Computed values

nickel trialuminide (NiAl3) (Pnma) by DFT (r2SCAN) → formation energy -0.4 eV per atom [experimental value: formation enthalpy -150.6 kJ/mol, or -0.3902 eV/atom]
La0.875Bi0.125VO4 (I41/amd), random alloy by DFT (r2SCAN) → formation energy -3.1 eV per atom
PbS0.886Te0.114 (Fm-3m), disordered solid solution by r2SCAN+rVV10 → formation energy -0.6 eV per atom
CZTS (Cu2ZnSnS4) (I-4) by DFT (r2SCAN) → formation energy -0.6 eV per atom [experimental value: formation enthalpy -467.6 kJ/mol]
ZnFe1.5V0.5O4 (Fd-3m), disordered solid solution by r2SCAN+U → formation energy -1.9 eV per atom
ZnCaBa (P4/nmm) by r2SCAN+rVV10 → formation energy -0.1 eV per atom
GaS0.25Te0.75 (P6_3/mmc), disordered solid solution by r2SCAN+rVV10 → formation energy -0.5 eV per atom
NbN0.5S0.5 (P-6m2), random alloy by DFT (r2SCAN) → formation energy -1.0 eV per atom